[r2SCAN meta-GGA] CaPbTi₂O₆ (Pmc2₁, No. 26): incompressibility = 132 GPa
[r2SCAN+rVV10] Pd₄Au₃Ga (P4/mmm, No. 123): incompressibility = 177 GPa
[r2SCAN+U] Rb₃CuO₂ (P2₁/c, No. 14): incompressibility = 29 GPa
[r2SCAN meta-GGA] Re3Os13 (Amm2): incompressibility = 411 GPa
[r2SCAN meta-GGA] Ho₂Fe₁₇C₃ (R3̄m, No. 166): incompressibility = 155 GPa
[r2SCAN meta-GGA] Dy₉B₅S₂₁ (R3, No. 146): incompressibility = 74 GPa
[r2SCAN meta-GGA] Bi₄Fe₃ScO₁₂ (C2, No. 5): incompressibility = 112 GPa
[r2SCAN meta-GGA] Sc₁₀In₃Te₃ (P6̄2m, No. 189): incompressibility = 73 GPa
[r2SCAN meta-GGA] SrPd (Pm3̄m, No. 221): incompressibility = 48 GPa
[r2SCAN meta-GGA] Fe₆Sn₂₃ (Fm3̄m, No. 225): incompressibility = 56 GPa
[r2SCAN meta-GGA] TiMn₂Ga₅ (I4/mmm, No. 139): incompressibility = 98 GPa
[r2SCAN+rVV10] LaNiIn₄ (Cmcm, No. 63): incompressibility = 76 GPa
[DFT (PBEsol)] RuBe₄ (Cmcm, No. 63): incompressibility = 174 GPa
[r2SCAN+U] Ca2CoReO6 (P21/c): incompressibility = 152 GPa
[r2SCAN meta-GGA] gamma-In₂Se₃: incompressibility = 24 GPa [lab value: bulk modulus = 28.2 GPa (powder, synchrotron X-ray diffraction to 3 GPa)]
[r2SCAN meta-GGA] ScIr₃B (Pm3̄m, No. 221): incompressibility = 257 GPa